* Pd3Pt intermetallic (No. 221), using the Fe3Pt cell parameters: SevenNet-l3i5 (machine-learned potential) bulk elastic modulus 429 GPa
* C1 O4 Si1 (No. 216): MACE-MPA-0+D3(BJ) (machine-learned potential) bulk elastic modulus 186 GPa
* monteponite (CdO): optB88-vdW bulk elastic modulus 136 GPa [experiment: bulk modulus 148 GPa (halite, static compression)]
* W (Im-3m): DFT (LDA) bulk elastic modulus 337 GPa [experiment: bulk modulus 300 GPa (single crystal, from elastic constants)]
* InGaAs2 (indium gallium arsenide) (No. 115), using the InGaSb2 cell parameters: DFT-r2SCAN bulk elastic modulus 17 GPa
* Mn2FeNi (P4/mmm): SevenNet-l3i5 (machine-learned potential) (remark: doubtful: it relaxed to a cell whose proportions differ from the given one's by over 8%) bulk elastic modulus 154 GPa
* Ge1 Pt1 Ru1 Si1 (No. 31): MACE-MPA-0 (machine-learned potential) (remark: doubtful: it relaxed to a cell whose proportions differ from the given one's by over 8%) bulk elastic modulus 174 GPa
* zinc-blende InBi: DFT (LDA) bulk elastic modulus 40 GPa
* HfZr2MoN4 (hafnium zirconium molybdenum nitride) (No. 12): PET-OMat-S (machine-learned potential) bulk elastic modulus 254 GPa
* O6 Rb1 Te2 (No. 227): DFT-PBE bulk elastic modulus 100 GPa
* fluorite-type PtAl2 (Fm-3m): DFT-PBE bulk elastic modulus 129 GPa
* TaP4 (tantalum phosphide) (No. 123): MACE-MPA-0 (machine-learned potential) bulk elastic modulus 123 GPa
* Ge2 Pd1 Pt3 Si2 (No. 6): PET-OMAD-S (machine-learned potential) bulk elastic modulus 166 GPa
* Ti3AlN4 (titanium aluminum nitride) (No. 221), using the Sc3AlN4 cell parameters: DFT-PBEsol bulk elastic modulus 141 GPa
* As2 O6 Sr1 (No. 162): DFT-PBEsol bulk elastic modulus 120 GPa
* c-BN: DFT-PBEsol bulk elastic modulus 388 GPa [experiment: bulk modulus 395 GPa (zinc blende, single crystal, 295 K, x-ray diffraction in diamond anvil cell)]
* Al1 As2 Ga3 Sb2 (No. 8): SevenNet-0 (machine-learned potential) bulk elastic modulus 49 GPa
* 2H-SiC (No. 186), wurtzite starting geometry: GFN1-xTB (tight binding) bulk elastic modulus 203 GPa [experiment: SiC (phase not stated): bulk modulus 217 GPa (ceramic, hot-pressed)]
* zinc-blende InP (F-43m): DFT-PBE bulk elastic modulus 60 GPa [experiment: bulk modulus 71 GPa (from measured elastic constants)]
* Y6InAlN8 (yttrium indium aluminum nitride) (No. 12): PET-MAD-S 1.6+D3(BJ) (machine-learned potential) bulk elastic modulus 164 GPa
* ilmenite-type MgSnO3: PBE+D3(BJ) bulk elastic modulus 139 GPa
* CdZnSe2 (cadmium zinc selenide) (No. 160): DFT-PBEsol bulk elastic modulus 57 GPa
* Na1 O6 Te2 (No. 227): MACE-MPA-0 (machine-learned potential) bulk elastic modulus 83 GPa
* As2 Ga5 P2 Sb1 (No. 44), using the Al5P2As2Sb cell parameters: PET-MAD-S 1.6 (machine-learned potential) bulk elastic modulus 62 GPa